{"formula": "TmOBr", "sg": "R-3m", "xc": "vdW-DF-cx", "remark": "4f moments left out", "net magnetic moment μ [μ_B/atom]": 0.00}
{"formula": "InTiS2", "sg": "R-3m", "xc": "DFT-PBEsol", "ρ_ph(300 K) along the most conductive axis [μΩ cm]": 35.78, "electrical resistivity anisotropy ratio (max/min)": 1.70, "ρ_ph(77 K) from Ziman's resistivity formula [μΩ cm]": 8.12, "phonon-limited TCR at 300 K [% per K]": 0.36, "Drude relaxation time at 300 K [fs]": 5.3, "PBEsol plasma energy [eV]": 4.70}
{"formula": "BaSmNi2O5", "sg": "P4/mmm", "xc": "DFT-r2SCAN", "ΔE_f [eV/atom]": -2.30}
{"formula": "TaAs2S2", "sg": "R3m", "xc": "r²SCAN+D3", "net magnetic moment μ [μ_B/atom]": 0.00}
{"formula": "CaLaRu4Si4", "sg": "P4/mmm", "xc": "r²SCAN+rVV10", "ΔE_f [eV/atom]": -0.85}
{"formula": "AgBiP2S6", "sg": "P312", "xc": "DFT-HSE06", "theoretical smallest direct band-gap energy E_g,dir [eV]": 2.75, "density ρ [g/cm^3]": 3.49, "decomposition energy ΔE_d (compound minus competing phases) [meV/atom]": -12, "experiment": "AgBiP2S6 (P-1): band gap = 1.7 eV (powder, 295 K, diffuse reflectance)"}
{"formula": "MnFeAs", "sg": "P-62m", "xc": "DFT-r2SCAN", "max. atomic moment [Bohr magnetons]": 3.74, "magnetization [T]": 0.00, "unsigned degree of spin polarisation at E_F [%]": 0.0, "energy by which FM order is favored over the best competing order [meV per magnetic atom]": -5, "experiment": "MnFeAs (tetragonal, P4/nmm): ordered moment = 3.6 μB (for Mn, 290 K)"}
{"formula": "KNi2Sn2", "sg": "I4/mmm", "xc": "a learned potential, on a structure that the potential relaxed and DFT didn't", "MLIP-relaxed volume (no DFT relaxation) [Å^3/atom]": 22.43, "E_f (MLIP energy and geometry, not DFT-relaxed) [eV/atom]": -0.088, "machine-learned force field energy above the hull of competing phases (MLFF-optimised geometry, not optimised by DFT) [meV/atom]": 223}
{"formula": "NaZnNb3O9", "sg": "P3c1", "xc": "DFT-r2SCAN", "density ρ [g/cm^3]": 5.00, "decomposition energy ΔE_d (compound minus competing phases) [meV/atom]": 62, "cohesive energy (E_coh) [eV/atom]": 6.01}
{"formula": "AlSiTe3", "sg": "P-31m", "xc": "DFT-r2SCAN", "m*_DOS,e [m₀]": 0.75, "lightest principal electron mass [m₀]": 0.40, "electron effective mass in the heaviest direction [m₀]": 0.44, "vertical energy gap from the conduction band edge to the next band up [eV]": 0.37, "hole DOS mass [m₀]": 3.28, "minimum eigenvalue of the hole effective-mass tensor [m₀]": 0.43}
{"formula": "α-SnSe", "sg": "Pnma", "xc": "vdW-DF3-opt2", "theoretical smallest direct band-gap energy E_g,dir [eV]": 0.68, "experiment": "smallest direct gap = 1.05 eV (orthorhombic layered Pmcn, 300 K, polarised white-light reflection/transmission)"}
{"formula": "TiTaCAs", "sg": "P-3m1", "xc": "DFT-r2SCAN", "ΔE_f [eV/atom]": -0.88}
{"formula": "pyrite-type MgSe2", "xc": "DFT-r2SCAN", "ΔE_f [eV/atom]": -0.99}
{"formula": "Sc2SCl2", "sg": "P-3m1", "xc": "DFT-PBEsol", "net magnetic moment μ [μ_B/atom]": 0.00}
{"formula": "ordered Rb0.5Li1.5O", "sg": "C2/m", "xc": "DFT-r2SCAN", "volume [Å^3/atom]": 11.9}
{"formula": "chromium sulfide bromide", "sg": "F-43m", "xc": "r²SCAN+rVV10", "electron effective mass [m₀]": 0.66}
{"formula": "NaPb2NdS4", "sg": "Cmmm", "xc": "r²SCAN+rVV10", "remark": "4f moments left out", "net magnetic moment μ [μ_B/atom]": 0.00}
{"formula": "lead bromide iodide", "sg": "Aem2", "xc": "rev-vdW-DF2", "volume [Å^3/atom]": 33.7}
{"formula": "η-Cu2In", "sg": "P63/mmc", "xc": "r²SCAN+rVV10", "theoretical band gap [eV]": 0.00}
{"formula": "Ca5Sb2O2", "sg": "I4/mmm", "xc": "DFT-HSE06", "ΔE_f [eV/atom]": -1.90}
{"formula": "RbMgSbCl6", "sg": "F-43m", "xc": "r²SCAN+rVV10", "density ρ [g/cm^3]": 2.75, "decomposition energy ΔE_d (compound minus competing phases) [meV/atom]": 113, "cohesive energy (E_coh) [eV/atom]": 3.14}
{"formula": "YTl2O", "sg": "P4/nmm", "xc": "r²SCAN+rVV10", "highest Drude plasma frequency along any direction [eV]": 6.91, "ħω_p,max − ħω_p,min [eV]": 5.85}
{"formula": "Sc2AlB6", "sg": "P6/mmm", "xc": "DFT-r2SCAN", "volume [Å^3/atom]": 9.4}
{"formula": "CsBaLaF6", "sg": "I4mm", "xc": "DFT-r2SCAN", "electronic contribution to the dielectric constant": 2.32, "minimum optical vibrational frequency [cm⁻¹]": 53, "phonon ω_max [cm⁻¹]": 375}
{"formula": "CsCrTe2", "sg": "R-3m", "xc": "DFT-r2SCAN", "density ρ [g/cm^3]": 5.55, "decomposition energy ΔE_d (compound minus competing phases) [meV/atom]": 4, "cohesive energy (E_coh) [eV/atom]": 2.97}
{"formula": "PbHgO3", "sg": "R3c", "xc": "DFT-r2SCAN", "volume [Å^3/atom]": 14.1}
{"formula": "BaAgGe", "sg": "P63/mmc", "xc": "DFT-r2SCAN", "net magnetic moment μ [μ_B/atom]": 0.00}
{"formula": "PrRh2IrB2", "sg": "P6/mmm", "xc": "r²SCAN+rVV10", "volume [Å^3/atom]": 13.5}
{"formula": "NaPF6", "sg": "R-3m", "xc": "DFT-HSE06", "theoretical smallest direct band-gap energy E_g,dir [eV]": 9.59}
{"formula": "TiWRe2", "sg": "Fm-3m", "xc": "DFT-r2SCAN", "ρ_ph(300 K) along the best-conducting direction (r2SCAN) [μΩ cm]": 10.33, "ratio of the largest to the smallest principal resistivity calculated with r2SCAN": 1, "Ziman resistivity ρ_e-ph at T = 77 K (r²SCAN) [μΩ cm]": 1.26, "temperature coefficient of the phonon-limited resistivity at 300 K in r2SCAN [% per K]": 0.379, "Drude relaxation time at 300 K [fs]": 30.4, "intraband plasma energy at the r2SCAN level [eV]": 3.95}
{"formula": "NdAuAs2", "sg": "I-4m2", "xc": "r²SCAN+rVV10", "density ρ [g/cm^3]": 8.80, "decomposition energy ΔE_d (compound minus competing phases) [meV/atom]": 113, "DOS at E_F [per eV per atom]": 0.27}
{"formula": "ZnAlSbSe", "sg": "Pmn21", "xc": "DFT-HSE06", "net magnetic moment μ [μ_B/atom]": 0.00}